First-principles data

According to SevenNet-0 (machine-learned potential), AgCa2LiP2 (P-6m2) has a mean atomic volume of 20 A^3/atom.
At the GGA-PBEsol level, Co3Cu2Nb4Ni3 (Pm) ((001) biaxial strain, ε = -0.8%) shows a mean atomic volume of 12 A^3/atom.
According to TM, Ti2V3Mo (R-3m) has a mean atomic volume of 15 A^3/atom.
At the SevenNet-l3i5 (machine-learned potential) level, MgO5V2 (Cmcm) (pressure: 12 GPa) (remark: doubtful: it relaxed to a cell whose proportions differ from the given one's by over 8%) shows a mean atomic volume of 11 A^3/atom.
At the r2SCAN+rVV10 level, C3H20Cl2N2O5Pt (P-1) shows a mean atomic volume of 9 A^3/atom. Experimentally, it has a volume of 9.32 Å³/atom (150 K, diffraction).
According to PET-OMat-S (machine-learned potential), La2RhPdB2N2 (P-4m2) has a mean atomic volume of 14 A^3/atom.
According to r²SCAN, AsPSiZn (Cc) has a mean atomic volume of 20 A^3/atom.
According to SevenNet-0 (machine-learned potential), Ag2HgSnTe4 (Fmm2) has a mean atomic volume of 35 A^3/atom.
According to MACE-MPA-0 (machine-learned potential), RhCo2Ni (Pmm2) (-0.75% biaxial strain in the (001) plane) has a mean atomic volume of 12 A^3/atom.
According to CHGNet 0.3.0 (machine-learned potential), Hf (hafnium) (Im-3m) has a mean atomic volume of 22 A^3/atom. As measured, Hf (P63/mmc) has a volume of 22.38 Å³/atom (diffraction).
At the r²SCAN level, InGa5B2N8 (R3m) shows a mean atomic volume of 11 A^3/atom.
At the PET-OMat-S (machine-learned potential) level, Ga2Al4N5P (P3m1) shows a mean atomic volume of 12 A^3/atom.
At the GGA-PBEsol level, rock-salt hafnium nitride (Fm-3m) (-1.2% axial strain in the [111] direction) shows a mean atomic volume of 11 A^3/atom. In experiments on unstrained HfN (Fm-3m), the volume is 11.53 Å³/atom (diffraction).
According to r²SCAN, S6Ta3W (R3) (+0.8% axial strain in the [11-20] direction) has a mean atomic volume of 18 A^3/atom.
At the r²SCAN level, Ag4Al5Ni (P3m1) ((0001) biaxial strain, ε = -2%) shows a mean atomic volume of 15 A^3/atom.
At the HSE level, CuNi3Pt4 (P4/mmm) (pressure: 2.5 GPa) (remark: doubtful) shows a mean atomic volume of 13 A^3/atom.